DFT results

Q: What does HSE06 give for AlW₂ (space group I4/mmm)?
A: The K0 is 233 GPa.

Task: estimate the PBEsol result for CoZr₂Ge (space group P2₁/m).
Answer: θD^el 356.7 K

Task: estimate the LDA result for MgAgSr₂ (space group P4/mmm) (remark: doubtful).
Answer: mean carrier speed at the Fermi energy 4.005 10⁵ m/s

Q: What does rVV10 give for SnHfSSe₃ (space group P3m1) (1.5 GPa)?
A: The lowest zone-center optical phonon frequency (negative if imaginary) is 25.03 1/cm.

Q: What does HISS give for CrHfSi₂C₄ (space group P3m1) (same cell size and shape as HfMoSi₂C₄)?
A: The largest on-site spin moment is 2.331 Bohr magnetons.

Task: estimate the rVV10 result for Sr₄Cl₃FAt₄ (space group I4̄2m).
Answer: formation energy from the elements -2.37 eV/atom

Task: estimate the r2SCANh result for GaTlAg₂SSe₃ (space group P1).
Answer: calculated min. direct gap 0.822 eV

Q: What does mTASK give for Bi₄SSeTe₄ (space group Cm)?
A: The effective mass of electrons is 0.20 mₑ.

Task: estimate the HSE06 result for NbIr (space group P4/mmm) (+0.8% biaxial strain in the (110) plane) (remark: without LO-TO splitting).
Answer: highest Γ-point phonon frequency 204 1/cm

Task: estimate the PBEsol result for half-Heusler IrTiAs.
Answer: calculated VBM–CBM gap 0.86 eV

Task: estimate the PBEsol result for ZnLa₂Ca (space group P4mm).
Answer: stiffness matrix element C13 18.36 GPa, stiffness matrix element C33 43.61 GPa, stiffness matrix element C44 25.37 GPa, orientationally averaged unscreened plasma frequency 3.742 eV, in-plane Drude plasma frequency 3.892 eV and c-axis Drude plasma frequency 3.422 eV

Q: What does r2SCAN give for HgCdS₂ (space group Pmc2₁)?
A: The theoretical density is 6.087 g/cc, the ⟨dNN⟩ is 2.549 Å, the length of lattice vector a is 4.183 Å, the cell length b is 7.226 Å, the c-axis lattice parameter is 6.809 Å and the mean bond length between the Cd site and its 4 nearest neighbours is 2.545 Å.

Task: estimate the r2SCAN result for AlGa₃PAs₃ (space group Pmm2) (ε_biax = -1.5% in the (001) plane).
Answer: ε(0) 11.9

Q: What does r2SCAN give for Mg2CdZnTe4 (space group Cm) (+0.75% uniaxial strain along [010])?
A: The elastic strain energy is 0.247 meV per atom and the σ (uniaxial, tension positive) is 0.318 GPa.

Q: What does PET-OMat-S (machine-learned potential) give for Rh₂IrV₃ (space group C2/m)?
A: The cell volume per atom is 13.8 Å^3/atom.

Task: estimate the GW (G0W0 from HSE06) result for InAl3O6 (space group Cm).
Answer: calculated VBM–CBM gap 6.36 eV

Q: What does PBEsol give for ZnIrFeTa (space group F4̄3m)?
A: The density of states N(E) averaged over approximately EF ± 0.2 eV is 0.213 states/eV per atom and the mean carrier speed at the Fermi energy is 2.505 10⁵ m/s.

Q: What does MACE-MPA-0 (machine-learned potential) give for ZrLaN₂ (space group R3̄m)?
A: The stiffness matrix element C44 is 112.2 GPa, the isotropic Poisson ratio (VRH) is 0.246, the longitudinal wave speed cL in a polycrystal is 6.809 km s⁻¹, the polycrystalline transverse sound velocity is 3.953 km s⁻¹ and the θD^el is 533.0 K.

Task: estimate the HSE06 result for MgWRh2 (space group Cmmm).
Answer: density of states N(E) averaged over approximately EF ± 0.4 eV 0.470 states/eV per atom

Task: estimate the HSE06 result for delta′-NbN (space group P63/mmc) (+0.5% biaxial strain in the (11-20) plane).
Answer: calculated VBM–CBM gap 0.00 eV
Experimentally, unstrained NbN (Fm-3m) has a band gap of 0 eV (a metal, no gap).

Q: What does r2SCAN+rVV10 give for Hf3ZrSe8 (space group P-3m1)?
A: The formation energy from the elements is -1.55 eV/atom.

Task: estimate the PET-OMat-S (machine-learned potential) result for Sn₂Pb₂Se₂STe (space group Cm).
Answer: lowest zone-center optical phonon frequency (negative if imaginary) -26.69 1/cm

Task: estimate the r2SCAN+D4 result for Rb2InGaH4 (space group Amm2) (remark: doubtful: it includes the strain energy of another functional's geometry).
Answer: formation energy from the elements -0.27 eV/atom

Q: What does HSE06 give for Au₃AgCs₆I₂ (space group I4mm) (remark: doubtful: it includes the strain energy of another functional's geometry)?
A: The formation energy referenced to the P4/mmm phases of Cs₃Au₂I and Cs₃Ag₂I is 1.761 meV per atom.

Q: What does r2SCAN give for Al₅Sb₃As₂ (space group Cm) (ε_biax = +1.5% in the (001) plane) (remark: without LO-TO splitting)?
A: The highest Γ-point phonon frequency is 341 1/cm.

Task: estimate the r2SCAN+D3(BJ)-ATM result for Ba₃Br₂Cl₄ (space group Amm2).
Answer: highest phonon frequency at q = 0 for the cell used in the calculation 205.1 1/cm and formation energy referenced to the P6̄2m phases of BaBr₂ and BaCl₂ 37.67 meV per atom

Q: What does HLE17 give for Ca2CdIBr5 (space group Cm)?
A: The harmonic mean of the directional hole effective masses is 1.055 mₑ.

Q: What does PBEsol give for Sn₂Ag₄S₂Te₃Se (space group P1)?
A: The formation energy from the elements is -0.13 eV/atom.

Q: What does HSE06 give for Zn₄MgSe₂Te₃ (space group R3m)?
A: The lowest zone-center optical phonon frequency (negative if imaginary) is 28.92 1/cm.

Q: What does rVV10 give for Hf₂TiS₄Se₂ (space group P3̄m1)?
A: The stiffness matrix element C44 is 10.83 GPa and the isotropic Poisson ratio (VRH) is 0.242.

Task: estimate the HISS result for MnFr₂I₄Cl₂ (space group I4/mmm) (remark: doubtful: the cell and its end members may not have kept one structure).
Answer: formation energy referenced to the Fm3̄m phases of Fr₂MnCl₆ and Fr₂MnI₆ 7.412 meV per atom

Task: estimate the HSEsol result for Ga₅InAs₆ (space group P4̄m2).
Answer: calculated VBM–CBM gap 0.98 eV